{"compound": "BaHfV2O8", "space_group": "No. 164", "method": "DFT-PBEsol", "minimum optical phonon frequency ω_min at the Γ point (imaginary modes negative) [1/cm]": -25.69, "average ε∞": 3.933, "isotropically averaged refractive index n(λ → ∞)": 1.983, "birefringence (ne − no)": -0.091}
{"compound": "discandium trisulfide", "space_group": "No. 167", "system": "(11-20) plane strained biaxially by +0.8%", "method": "DFT-r2SCAN", "out-of-plane strain normal to (11-20) [%]": -0.771}
{"compound": "BaMgCu2", "space_group": "No. 166", "method": "DFT-r2SCAN", "cell volume per atom [Å³/atom]": 24.8}
{"compound": "MgH4O2Cl2", "space_group": "No. 12", "method": "r²SCAN+D3(BJ)", "cell volume per atom [Å³/atom]": 12.2, "lab value": "volume 12.65 Å³/atom (298 K, diffraction)"}
{"compound": "Co2MnNiB2", "space_group": "No. 42", "system": "[001]–[100] shear strain: +1.5%", "method": "DFT-HSE06", "DOS within ~0.2 eV of EF [states/eV per atom]": 0.141, "electron spin polarization in an energy window around EF [%]": 63.43, "maximum atom-resolved spin moment [μ_B]": 3.631, "E_strained − E_unstrained [meV per atom]": 0.879, "shearing stress [GPa]": 2.043}
{"compound": "Sc2NbPt6Ni3", "space_group": "No. 12", "method": "DFT-PBEsol", "compression modulus [GPa]": 226}
{"compound": "Ta4NbMoC3", "space_group": "No. 156", "method": "DFT-PBEsol", "remark": "doubtful: the k-mesh, or the interpolation on it, may be too coarse", "DOS within ~0.2 eV of EF [states/eV per atom]": 0.325}
{"compound": "LuRu2GeSi", "space_group": "No. 42", "method": "rev-vdW-DF2", "cell volume per atom [Å³/atom]": 16.8}
{"compound": "Zn5SeTe4", "space_group": "No. 119", "method": "PET-OMat-S (machine-learned potential)", "ΔEf [eV per atom]": -0.51}
{"compound": "Mo3Ge2Sn", "space_group": "No. 156", "method": "mBEEF", "net magnetic moment μ [Bohr magnetons per atom]": 0.35}
{"compound": "YGa2", "space_group": "No. 63", "system": "with the lattice vectors of ScGa2", "method": "DFT-r2SCAN", "minimum optical phonon frequency ω_min at the Γ point (imaginary modes negative) [1/cm]": 11.86}
{"compound": "CaHgNi4", "space_group": "No. 216", "method": "DFT-PBEsol", "net magnetic moment μ [Bohr magnetons per atom]": 0.04}
{"compound": "CdHg3ZnTe5", "space_group": "No. 44", "system": "under an applied pressure of 2 GPa", "method": "DFT-r2SCAN", "remark": "without LO-TO splitting", "highest Γ-point phonon frequency [1/cm]": 179}
{"compound": "LiAgAl2TeSe3", "space_group": "Cm", "method": "DFT (LDA)", "computed band gap [eV]": 0.96}
{"compound": "Ge3S5Se", "space_group": "Cm", "method": "r²SCAN+rVV10", "cell volume per atom [Å³/atom]": 20.4}
{"compound": "RuPd2NiGe2", "space_group": "No. 115", "method": "DFT-r2SCAN", "ρ × λ parallel to the c axis [10⁻¹⁶ Ω m²]": 16.21}
{"compound": "Mg4NbSO4", "space_group": "No. 87", "method": "DFT-PBEsol", "ΔEf [eV per atom]": -1.98}
{"compound": "V6RuMo", "space_group": "P4/mmm", "method": "DFT-PBEsol", "minimum optical phonon frequency ω_min at the Γ point (imaginary modes negative) [1/cm]": 153.3, "ab-plane electron-phonon resistivity at 300 K [μΩ·cm]": 9.736, "c-axis electron-phonon resistivity at 300 K [μΩ·cm]": 9.512, "electron-phonon coupling parameter": 0.366, "mean free path le of conduction electrons at 300 K [nm]": 7.187}
{"compound": "AgGaSeTe", "space_group": "No. 24", "system": "with the lattice vectors of AgInSeTe", "method": "DFT-HSE06", "computed minimum direct energy gap [eV]": 0.962}
{"compound": "TaTiN2", "space_group": "No. 157", "method": "DFT-PBEsol", "intrinsic resistivity at 300 K [μΩ·cm]": 60.1}
{"compound": "tantalum heminitride", "space_group": "No. 162", "method": "PET-MAD-S 1.6 (machine-learned potential)", "minimum optical phonon frequency ω_min at the Γ point (imaginary modes negative) [1/cm]": 88.89}
{"compound": "Y2CuZnP2O2", "space_group": "No. 115", "system": "with the lattice vectors of Y2CuZnAs2O2", "method": "DFT-r2SCAN", "minimum optical phonon frequency ω_min at the Γ point (imaginary modes negative) [1/cm]": 34.59}
{"compound": "Ta3Nb2Zn", "space_group": "No. 123", "method": "SevenNet-l3i5 (machine-learned potential)", "compression modulus [GPa]": 177}
{"compound": "CdSiS3", "space_group": "No. 148", "method": "HSE06+D3", "computed minimum direct energy gap [eV]": 2.643}
{"compound": "SrCa2Sb2", "space_group": "No. 164", "method": "SevenNet-l3i5 (machine-learned potential)", "remark": "without LO-TO splitting", "highest Γ-point phonon frequency [1/cm]": 166}
{"compound": "V3Ta5", "space_group": "No. 123", "method": "OFR2", "computed band gap [eV]": 0.00}
{"compound": "Co2RhAl3", "space_group": "P4/mmm", "method": "DFT-HSE06", "minimum optical phonon frequency ω_min at the Γ point (imaginary modes negative) [1/cm]": 141.0}
{"compound": "CaNiGeH", "space_group": "No. 129", "method": "DFT-r2SCAN", "a-axis length [Å]": 3.960, "lattice parameter c [Å]": 7.804, "D_calc [g/cm3]": 4.678, "mean nearest-neighbour distance [Å]": 2.314, "lab value": "a = 4.004, c = 7.765 Å (diffraction)"}
{"compound": "Ca2O2BrCl", "space_group": "No. 12", "method": "r²SCAN+D3(BJ)", "remark": "doubtful", "me* [m_0]": 1.33}
{"compound": "NaAlPb2O6", "space_group": "R3", "method": "DFT-HSE06", "computed band gap [eV]": 1.82}
{"compound": "MoCu3", "space_group": "No. 225", "method": "DFT-HSE06", "remark": "without LO-TO splitting", "highest Γ-point phonon frequency [1/cm]": 230}
{"compound": "Zn2Ga2O5", "space_group": "No. 160", "system": "(10-10) plane strained biaxially by -3%", "method": "DFT-HSE06", "minimum optical phonon frequency ω_min at the Γ point (imaginary modes negative) [1/cm]": 60.23}